* SrCuSeF (space group P4/nmm): DFT-r2SCAN high-frequency dielectric constant 5.33, ε_ion 6.98, optical refractive index 2.31, birefringence magnitude 0.385, sub-bandgap reflectance 0.156, optical polarizability 10.2 Å³ per formula unit
* CdS (space group R3m), at 300 K: r2SCAN+rVV10 κ_ph 9.2 W/(m K), lattice thermal conductivity κ_l in the absence of isotopic disorder 9.6 W/(m K), lattice thermal conductivity at a grain size of 100 nm 4.7 W/(m K), lattice thermal diffusivity 6.0 mm²/s, isochoric volumetric heat capacity 1.53 MJ/(m³ K), anharmonic phonon linewidth as a percentage of phonon frequency (weighted by heat capacity) 0.91 [expt.: CdS (P63mc): thermal conductivity 20 W/(m K) (283 K, handbook value)]
* SmAsO4 (space group I41/a): DFT-r2SCAN band center of the strongest IR absorption 783 cm⁻¹, absolute infrared intensity of the most intense band 1646 km/mol, combined IR intensity of all vibrational modes 4213 km/mol, highest polar longitudinal optical phonon frequency 891 cm⁻¹
* GeSi2As3 (space group C2/m): r2SCAN+rVV10 cell volume per atom 23 A^3/atom
* TiW (space group Amm2): DFT-r2SCAN single-axis rms displacement u_rms (Ti, 298 K) 0.072 Å, single-axis rms displacement u_rms (W, 298 K) 0.060 Å
* Ti2Ni2GaSb (space group I-42d), at 600 K: DFT-r2SCAN frequency ω at which the normalized cumulative κ_L reaches 50% 75 cm⁻¹, frequency ω at which the normalized cumulative κ_L reaches 90% 146 cm⁻¹
* TiFe6Ge6 (space group P6/mmm): DFT-PBEsol current-weighted MFP at 300 K 2.2 nm, current spin polarisation magnitude abs(P) 0.0 %
* stannite Cu2ZnSiTe4: r2SCAN+rVV10 vibrational Helmholtz energy A_vib at 50 K 27 meV/atom, vibrational Helmholtz energy A_vib at 100 K 21 meV/atom, vibrational Helmholtz energy A_vib at 200 K -2 meV/atom, vibrational Helmholtz energy A_vib at 298 K -37 meV/atom, vibrational Helmholtz energy A_vib at 600 K -186 meV/atom, vibrational Helmholtz energy A_vib at 1000 K -444 meV/atom
* BiInSe3 (space group R3m): r2SCAN+rVV10 phonon cutoff frequency 199 cm⁻¹, highest zone-centre LO frequency 199 cm⁻¹, arithmetic mean of the phonon frequencies 113 cm⁻¹, Debye temperature θ_D from the average phonon frequency 216 K, maximum phonon gap 0 cm⁻¹, vibrational zero-point energy 20.9 meV/atom
* Sr2Zn2O2TeS (space group P3m1), holes: r2SCAN with spin–orbit coupling (remark: The undoped crystal's own electrons and holes change the coefficient by 10 μV/K or more up to 10¹⁸ per cm³ at 900 K, and the second set's often at heavier doping and lower temperature too. Those values hang on the gap, and on giving electrons and holes the same relaxation time. r2SCAN usually makes a gap too narrow. HSE06 gives these bands a gap of 1.30 eV) S at carrier concentration 1e+18 cm⁻³ and T = 600 K 485 uV/K, S at carrier concentration 1e+19 cm⁻³ and T = 600 K 287 uV/K, S at carrier concentration 1e+20 cm⁻³ and T = 600 K 100 uV/K
* VOF (space group P21), at 600 K: r2SCAN+U phonon thermal conductivity in the a direction inside one 100 nm grain 4.3 W/(m K), κ_L ∥ b (within one 100 nm grain) 4.7 W/(m K), lattice contribution to the thermal conductivity along c within one grain of size 100 nm 7.0 W/(m K)
* Ba2ScIrO6 (space group Fm-3m), at 300 K: DFT-r2SCAN frequency ω at which the normalized cumulative κ_L reaches 50% 72 cm⁻¹, frequency ω at which the normalized cumulative κ_L reaches 90% 195 cm⁻¹
* BaSnS2 (space group P21/c): r2SCAN+rVV10 root mean square displacement (RMSD) of Ba along the crystallographic a axis at 298 K 0.134 Å, RMS atomic displacement (Ba, b axis, 298 K) 0.117 Å, Ba c-axis RMS displacement at 298 K 0.106 Å, root mean square displacement (RMSD) of Sn along the crystallographic a axis at 298 K 0.113 Å, RMS atomic displacement (Sn, b axis, 298 K) 0.136 Å, Sn c-axis RMS displacement at 298 K 0.130 Å
* RbLiHfS3 (space group Cmcm): DFT-r2SCAN single-axis rms displacement u_rms (Rb, 0 K) 0.054 Å, single-axis rms displacement u_rms (Li, 0 K) 0.081 Å, single-axis rms displacement u_rms (Hf, 0 K) 0.034 Å, single-axis rms displacement u_rms (S, 0 K) 0.052 Å
* delafossite CuInO2 (space group R-3m), Cu 2p core level, reference: copper, in space group 225: DFT-r2SCAN E_B measured from E_VBM 932.12 eV, chemical shift of the core level -0.58 eV, initial-state contribution to the binding energy shift -1.75 eV, screening contribution to ΔE_B 1.17 eV
* KGdTe2 (space group R-3m): r2SCAN+rVV10 single-axis rms displacement u_rms (K, 0 K) 0.064 Å, single-axis rms displacement u_rms (Gd, 0 K) 0.038 Å, single-axis rms displacement u_rms (Te, 0 K) 0.040 Å